Computed values

crystal	space group	system	theory	electron-phonon coupling λ	experiment
tetragonal Mo₅Si₃	I4/mcm	spin-orbit: if heavy	linear response in r2SCAN	0.48	-
BeCo₃Si₄	R-3m	-	linear response in r2SCAN	0.37	-
Mo₆N₄Nb	C2/m	-	linear response in r2SCAN	0.76	-
rock-salt InSe	Fm-3m	-	linear response in PBEsol	1.09	-
Cu₄Ge	I4/m	-	linear response in r2SCAN	0.29	-
HfTaNb2C3N	P4/mmm	-	linear response in r2SCAN	1.16	-
AlLa₃	Pm-3m	-	linear response in r2SCAN	2.99	electron–phonon coupling constant 0.88 (single crystal, by McMillan's formula, McMillan equation)
Ba₃LiSi₃Zn₂	P-62m	spin-orbit: if heavy	linear response in r2SCAN	0.36	-
C₂NbTi	R-3m	spin-orbit: if heavy	linear response in r2SCAN	0.57	-
TiNb2Cu	P4/nmm	-	linear response in r2SCAN	1.03	-
TmGaSi	I41md	-	linear response in r2SCAN	0.20	-
antiperovskite InNSc₃	Pm-3m	-	linear response in r2SCAN	0.17	-
P₅Sc₄Zr	Immm	-	linear response in r2SCAN	0.20	-
B₄P₃Si	P-43m	spin-orbit: if heavy	linear response in r2SCAN	0.55	-
Nb₂Ti₂Zn	I4/mmm	spin-orbit: if heavy	linear response in r2SCAN	0.78	-
Al₅B₁₆Ti₂V	P6/mmm	-	linear response in r2SCAN	0.34	-
H₂N₆Zr₇	R-3m	-	linear response in PBEsol	0.54	-
Zr2O3	P-4m2	-	linear response in r2SCAN	0.36	-
Ni₃Y₄Zn	Pmm2	-	linear response in r2SCAN	0.44	-
C₂Mo₃	Pnnm	-	linear response in r2SCAN	0.86	-
P₂ScZr	P4/mmm	spin-orbit: if heavy	linear response in r2SCAN	0.38	-
Ag₃AlBaSi	P-6m2	-	linear response in PBEsol	0.91	-
BY	R-3m	-	linear response in r2SCAN	0.64	-
N₇Ti₈	Fm-3m	-	linear response in r2SCAN	0.89	-
BaGeSi	I4₁md	spin-orbit: if heavy	linear response in r2SCAN	0.58	-
C₄NNb₄Ta	C2/m	-	linear response in r2SCAN	1.15	-
Ti3Rh3SiP2	P-62m	spin-orbit: if heavy	linear response in r2SCAN	0.70	-
N₅Ti₄	I4/m	spin-orbit: if heavy	linear response in r2SCAN	1.01	-
TiNb3Zn	I4mm	spin-orbit: if heavy	linear response in r2SCAN	1.15	-
NTi	-	-	linear response in PBEsol	0.66	-
HLiPd	P4/mmm	-	linear response in r2SCAN	0.39	-
B₁₂CrRu₅	P-6m2	spin-orbit: if heavy	linear response in r2SCAN	0.27	-